{"formula": "Cu₃SbSe₄", "sg": "R3m", "case": "at 4.5 GPa", "expt.": "Cu3SbSe4 (I-42m) at ambient pressure: volume 22.59 Å³/atom (diffraction)", "xc": "PBE", "volume per atom [Å³/atom]": 21.9}
{"formula": "VCo₃PO₈", "sg": "C2/m", "xc": "PBE+U", "magnetic moment per atom [μB/atom]": 0.00}
{"formula": "wurtzite ZnS", "sg": "P63mc", "case": "started as wurtzite", "expt.": "band gap 3.91 eV (2H, 2 K, gap at Gamma)", "xc": "PBE0@PBE", "calculated minimum direct band gap [eV]": 4.234}
{"formula": "hexagonal nickel selenide", "sg": "P6₃/mmc", "xc": "PBEsol", "mean density of states in a window of roughly ±0.2 eV centred on EF [states/eV per atom]": 0.616, "mean magnitude of the group velocity on the Fermi surface [10⁵ m/s]": 4.469}
{"formula": "ZrHfN₂", "sg": "P4/mmm", "case": "+2% uniaxial strain along [100], other dimensions held", "xc": "LAK", "mean density of states in a window of roughly ±0.2 eV centred on EF [states/eV per atom]": 0.318, "mean magnitude of the group velocity on the Fermi surface [10⁵ m/s]": 9.900, "E(ε) − E(0) [meV atom⁻¹]": 6.234, "uniaxial stress (+ tensile, − compressive) [GPa]": 8.459}
{"formula": "IrTiSi₂", "sg": "P4/mmm", "xc": "PBE", "calculated Eg [eV]": 0.00}
{"formula": "NbTiSr₂O₆", "sg": "P4/mmm", "case": "+0.8% biaxial strain in the (100) plane", "xc": "LDA", "mean density of states in a window of roughly ±0.2 eV centred on EF [states/eV per atom]": 0.213}
{"formula": "Al₂Zn₃Ge₃N₈", "sg": "Cmm2", "case": "at 5 GPa", "xc": "PBEsol", "a-axis length [Å]": 6.325, "cell parameter along the b axis [Å]": 6.331, "c-axis lattice parameter [Å]": 8.783, "density ρ [g/cm3]": 5.478, "average nearest-neighbour interatomic distance [Å]": 1.843, "shortest bond length from N to its first coordination sphere [Å]": 1.779}
{"formula": "CrFeBr6", "case": "sheet, -1.6% biaxial strain in its plane", "xc": "PBE", "remark": "not the ground state", "ionization energy [eV]": 6.46}
{"formula": "AlZnScO₄", "sg": "R3m", "case": "-2.4% biaxial strain in the (0001) plane", "xc": "PBEsol", "effective mass of electrons [m0]": 0.42}
{"formula": "GaYO₃", "sg": "R3̄c", "case": "on the lattice of YAlO3", "xc": "LDA", "calculated minimum direct band gap [eV]": 4.842}
{"formula": "WVS₄", "sg": "P2₁/c", "case": "at 5 GPa", "xc": "PBE", "volume per atom [Å³/atom]": 16.6}
{"formula": "AuInO", "sg": "Cmme", "case": "at 6 GPa", "xc": "PBE", "mean density of states in a window of roughly ±0.2 eV centred on EF [states/eV per atom]": 0.120}
{"formula": "MoSiC₂", "sg": "P3m1", "case": "+3% biaxial strain in the (11-20) plane", "xc": "PBEsol", "a-axis length [Å]": 3.153, "c-axis lattice parameter [Å]": 16.96, "density ρ [g/cm3]": 5.193, "average nearest-neighbour interatomic distance [Å]": 1.938, "shortest bond length from Si to its first coordination sphere [Å]": 1.889, "largest Si–ligand distance in the first coordination shell [Å]": 1.981}
{"formula": "Sn₂Cd₂STe₃", "sg": "Pmmm", "xc": "PBEsol", "enthalpy of formation [eV/atom]": -0.31}
{"formula": "NbTi₃O₈", "sg": "P2/m", "case": "-3% biaxial strain in the (100) plane", "xc": "GFN1-xTB (tight binding)", "volume per atom [Å³/atom]": 9.2}
{"formula": "scandium niobate", "sg": "Cmmm", "xc": "PBEsol", "hole conductivity effective mass (directional harmonic mean) [m0]": 2.062}
{"formula": "PtSnWSe6", "sg": "P3m1", "xc": "LDA", "mean density of states in a window of roughly ±0.2 eV centred on EF [states/eV per atom]": 0.195}
{"formula": "AlTlZnO₄", "sg": "R3m", "xc": "SevenNet-l3i5+D3(BJ) (machine-learned potential)", "volume per atom [Å³/atom]": 12.0}
{"formula": "InMn₃C", "sg": "Pm3̄m", "case": "spins alternating (111) planes", "xc": "PBEsol", "density ρ [g/cm3]": 8.324, "average nearest-neighbour interatomic distance [Å]": 2.091}
{"formula": "VTa₃O₁₀", "sg": "Pm", "xc": "PBEsol", "shortest bond length from O to its first coordination sphere [Å]": 1.762, "largest O–ligand distance in the first coordination shell [Å]": 2.185}
{"formula": "In2Si2O7", "sg": "C2/m", "case": "-2.4% uniaxial strain along [100]", "expt.": "unstrained In2Si2O7 (C2/m): volume 11.89 Å³/atom (300 K, diffraction)", "xc": "PBEsol", "volume per atom [Å³/atom]": 12.0}
{"formula": "Pb₂CGe", "sg": "P4̄m2", "case": "+1.5% shear strain between [001] and [100]", "xc": "LDA", "mean density of states in a window of roughly ±0.2 eV centred on EF [states/eV per atom]": 0.305, "E(ε) − E(0) [meV atom⁻¹]": 0.439, "shear stress [GPa]": 0.386}
{"formula": "CaHgGeSb2", "sg": "P-6m2", "case": "-0.8% biaxial strain in the (0001) plane", "xc": "r2SCAN", "mean density of states in a window of roughly ±0.2 eV centred on EF [states/eV per atom]": 0.570, "E(ε) − E(0) [meV atom⁻¹]": 0.748, "half-trace of the in-plane stress tensor (compression negative) [GPa]": -0.472}